Simulation summary

## cubic GeTe in Fm-3m
PET-MAD-S 1.6 (machine-learned potential) results
Voigt–Reuss–Hill shear modulus: 37.46 GPa
E_Hill: 89.64 GPa
elastic stiffness constant C11: 147.1 GPa
elastic stiffness constant C12: 0.29 GPa
elastic stiffness constant C44: 23.03 GPa
Poisson's ratio (Voigt–Reuss–Hill average): 0.197
lab value: GeTe (R3m): shear modulus 20 GPa (resonant ultrasound spectroscopy at room temperature), Poisson's ratio 0.27 (resonant ultrasound spectroscopy at room temperature); GeTe (rhombohedral, R3m): Young's modulus 58.5 GPa (ceramic, 300 K, derived from ultrasonic sound velocities)